When the (11-20) surface of Al2AsSb [R3m] (8.5 Å film) is calculated with HSE06, the calculated minimum direct band gap is 1.959 eV. When Cu₃AgO₂ [R3̄m] is calculated with GGA-PBE, the calculated minimum direct band gap is 0.799 eV. When TiGe2O6 [C2] is calculated with revTPSS, the calculated minimum direct band gap is 4.297 eV. We ran GGA-PBE on monoclinic Ga2S3 [Cc] and found that its calculated minimum direct band gap is 1.811 eV. When Ga2S3 (Cc) is measured, the band gap is 3.4 eV. When a sheet of PtS2 [P-3m1] (2 layers) is calculated with LDA (VWN), the calculated minimum direct band gap is 1.131 eV. When a sheet of Si3H (with Br for the outermost H) is calculated with r²SCAN, the calculated minimum direct band gap is 1.833 eV. We ran SCAN on a sheet of BN [P-6m2] (3 layers) and found that its calculated minimum direct band gap is 5.079 eV. When BN (hexagonal (h-BN), P63/mmc) is measured, the smallest direct gap is 6.45 eV (film, doped, 300 K, photocurrent excitation spectroscopy). We ran PBE0@PBE on ordered Ge₀.₅Si₀.₅O₂ [C222₁] and found that its calculated minimum direct band gap is 6.722 eV. When SiC(112̄0) surface [P6̄m2] (9.3-Å-thick slab) is calculated with HSE03, the calculated minimum direct band gap is 1.489 eV. As measured, bulk SiC (3C, F-43m) has a smallest direct gap of 6.0 eV (298 K). We ran HSE06@PBE on a 2D sheet of 2H-PbI₂ (2-layer stack) and found that its calculated minimum direct band gap is 3.103 eV. In the lab, bulk PbI2 (hexagonal, P-3m1) shows a band gap of 2.32 eV (298 K). When ordered MgCl₁.₅Br₀.₅(112̄0) surface [P6̄m2] (10.8-Å-thick slab) is calculated with PBE+D3(BJ), the calculated minimum direct band gap is 3.042 eV. We ran HSE06@PBE on ordered In₀.₅Ga₀.₅P₀.₅As₀.₅ [R3m] and found that its calculated minimum direct band gap is 0.737 eV. We ran PBE0@PBE on the (11-20) surface of α-LiAlO2 [R-3m] (5.6 Å film) and found that its calculated minimum direct band gap is 5.896 eV. When Al₂S₃(101̄0) surface [R3̄c] (7.0-Å-thick slab) is calculated with LDA, the calculated minimum direct band gap is 2.120 eV. In experiments on bulk Al2S3 (α, P61), the band gap is 4.1 eV (300 K). We ran HSE06@PBE on ordered Si₀.₅Sn₀.₅(010) surface [Amm2] (16.9 Å thick hydrogen-passivated film) and found that its calculated minimum direct band gap is 1.339 eV. We ran HSE03 on the (010) surface of In5P2AsSb2 [Cm] (8.7 Å film) and found that its calculated minimum direct band gap is 1.425 eV. When TlGeF3 [P21/m] is calculated with HSE06@PBE, the calculated minimum direct band gap is 4.433 eV. When CaSr₂F₆(112̄0) surface [P3̄m1] (7.9-Å-thick slab) is calculated with PBE+D4, the calculated minimum direct band gap is 5.620 eV. When ordered Sn₀.₅Ge₀.₅Se [R3m] is calculated with HSE06@PBE (remark: doubtful: the step to a band edge, which was taken from another method's bands, may not hold here), the calculated minimum direct band gap is 0.298 eV. We ran LDA on AlGa₂P₃ [P3m1] and found that its calculated minimum direct band gap is 1.520 eV. We ran HSE06@PBE on OsCaSrH₆ [F4̄3m] and found that its calculated minimum direct band gap is 3.845 eV. We ran LDA on a 2D sheet of Sn₃Se₅S [R3] (2-layer stack) and found that its calculated minimum direct band gap is 0.723 eV. Experiment gives bulk Sn3Se5S (alloy, P-3m1) an optical gap of 1.41 eV (300 K, piezoreflectance). We ran HSE06@PBE on P-AuBr and found that its calculated minimum direct band gap is 2.405 eV. We ran HSE06 on rock-salt AlN(110) surface (10.0-Å-thick slab) and found that its calculated minimum direct band gap is 2.333 eV. As measured, AlN (F-43m) has a smallest direct gap of 5.93 eV (film, spectroscopic ellipsometry).